Computed values

PBE+D3(BJ) predicts that V2S2SeTe [P3m1] (on the lattice of Sn2S2SeTe) has an average distance from each atom to its closest neighbor of 2.518 Å and a mean V-site bond distance (CN = 6) of 2.574 Å.
DFT (PBE) gives the vanadium manganese boride V9Mn3B8 [P2/m] a magnetic moment per atom of 0.00 μB/atom.
r2SCAN+rVV10 predicts that 2H-MoTe2 [P63/mmc] (+2.4% uniaxial strain along [1-100]) (remark: doubtful) has a CBM effective mass of 0.55 m₀.
vdW-DF-C09 predicts that Ti2SnSiO8 [Pmmm] (at 4 GPa) has a calculated lowest direct bandgap of 1.225 eV.
Experimentally, Ni (fcc, Fm-3m) has a bulk modulus of 188 GPa (0 K). DFT (r2SCAN) predicts that hexagonal close-packed Ni has a bulk modulus B0 of 210 GPa.
PET-OMat-S (machine-learned potential) predicts that SnSi6C [Cm] has a lowest q = 0 optical phonon frequency ν_opt (minus sign if imaginary) of 77.10 cm^-1.
DFT (r2SCAN) gives a 2D form of ZrPI (+3% biaxial strain in its plane) a lowest q = 0 optical phonon frequency ν_opt (minus sign if imaginary) of 79.22 cm^-1.
HSE06@PBE gives PbCdSe2 [R-3m] (at 1 GPa) a calculated lowest direct bandgap of 1.223 eV.
MACE-MPA-0 (machine-learned potential) predicts that CdHgSSe [Pmm2] has a cell volume per atom of 28.6 Å3/atom.
DFT (PBEsol) gives GeSi2N4 [Imma] (-1.2% uniaxial strain along [100]) an a-axis length of 5.517 Å, a lattice parameter b of 5.602 Å, a lattice constant c of 7.951 Å, a calculated density of 4.996 g cm⁻³, an average distance from each atom to its closest neighbor of 1.822 Å and a shortest Si–X distance (X in the first shell) of 1.769 Å.
DFT (r2SCAN) gives a 2D form of WSeTe an ionization energy of 4.99 eV.
In experiments on Ru (P63/mmc), the volume is 13.55 Å³/atom (diffraction). DFT (PBEsol) predicts that bcc Ru has a cell volume per atom of 13.7 Å3/atom.
DFT (r2SCAN) gives Pb2Cd2SnSe5 [R3m] a calculated density of 7.271 g cm⁻³, an average distance from each atom to its closest neighbor of 2.955 Å, an a-axis length of 4.206 Å, a lattice constant c of 51.56 Å and a mean Se-site bond distance (CN = 6) of 2.977 Å.
HSE06@PBE gives Ga2Al2P3As [Amm2] a calculated lowest direct bandgap of 2.168 eV.
MACE-MPA-0 (machine-learned potential) predicts that the scandium gallium aluminum nitride ScGa2Al3N6 [P3m1] (remark: without LO-TO splitting) has a highest phonon wavenumber at q = 0 (without LO–TO splitting) of 775 cm^-1.
Experimentally, unstrained CsPbBr1.5Cl1.5 (alloy, Pnma) has a band gap of 2.6 eV (diffuse reflectance). HSE06@PBE predicts that Cs2Pb2Br3Cl3 [R-3m] (+2% biaxial strain in the (0001) plane, other dimensions held) has a calculated lowest direct bandgap of 2.393 eV.